Li2PbHfSe4 (No. 25)
functional: PET-OMat-S (machine-learned potential)
remark: without LO-TO splitting
highest-frequency Γ mode without LO–TO splitting: 263 cm-1

CuZnO2 (P3m1)
functional: MACE-MPA-0 (machine-learned potential)
remark: without LO-TO splitting
highest-frequency Γ mode without LO–TO splitting: 441 cm-1

ordered Cd0.5Zn0.5S (No. 156), at the lattice parameters of CdZnSe2
functional: DFT-PBEsol
remark: without LO-TO splitting
highest-frequency Γ mode without LO–TO splitting: 263 cm-1

TaSe2, two-dimensional crystal
functional: DFT-PBEsol
remark: without LO-TO splitting
highest-frequency Γ mode without LO–TO splitting: 259 cm-1

B3 AlP
functional: r²SCAN+D3(BJ)-ATM
remark: without LO-TO splitting
highest-frequency Γ mode without LO–TO splitting: 444 cm-1
measured: zone-centre TO phonon 54.3 meV

NaBi (P4/mmm)
functional: DFT-PBEsol
remark: without LO-TO splitting
highest-frequency Γ mode without LO–TO splitting: 168 cm-1

Mn2MgF6 (P-3m1)
functional: SevenNet-0 (machine-learned potential)
remark: not the ground state; without LO-TO splitting
highest-frequency Γ mode without LO–TO splitting: 385 cm-1

AlN, -2.4% biaxial strain in (10-10), no Poisson relaxation
functional: DFT-PBEsol
remark: without LO-TO splitting
highest-frequency Γ mode without LO–TO splitting: 753 cm-1
measured: AlN (F-43m): highest zone-centre phonon 646 cm⁻¹ (film, infrared spectroscopic ellipsometry)